* MgTiRh$_4$Zn$_2$ (space group No. 123), +3.6% shear, axes [100] and [001]: DFT-HSE06 computed band-gap energy 0.0 eV
* MoS$_3$ (space group No. 74): PBEsol+DMFT computed band-gap energy 0.0 eV
* MgCdSSe (space group No. 160), uniaxial [0001] strain of +0.75%: DFT (LDA) computed band-gap energy 1.1 eV
* SrPd$_2$Si$_2$ (space group No. 129), +1.12% shear, axes [001] and [110]: DFT-HSE06 computed band-gap energy 0.0 eV
* RhCo$_7$ (space group No. 225), +4.5% biaxial strain parallel to (001), zero out-of-plane strain: SOGGA computed band-gap energy 0.0 eV
* Li$_2$CN$_2$ (space group No. 139), +0.5% (001) biaxial strain: DFT-r2SCAN computed band-gap energy 4.1 eV
* ZrPt4S7Se3 (space group P3m1): GFN1-xTB (tight binding) computed band-gap energy 0.3 eV
* beta-MgMoO4 (space group C2/m): BEEF-vdW computed band-gap energy 3.9 eV; vs measured: optical gap = 4.97 eV (the energy at which the edge's Urbach tails converge, from 100 to 500 K, by optical absorption, on a single crystal)
* Co$_2$Fe$_4$Ni$_3$ (space group No. 12): DFT-PBEsol computed band-gap energy 0.0 eV
* Ti2ZrRuN4 (space group P-6m2): HISS computed band-gap energy 0.0 eV
* SO$_3$ (space group No. 114), at 3 gigapascals: HSE06+D3(BJ) computed band-gap energy 7.7 eV
* Ba2CdAuZn4 (space group Pm): DFT-r2SCAN computed band-gap energy 0.0 eV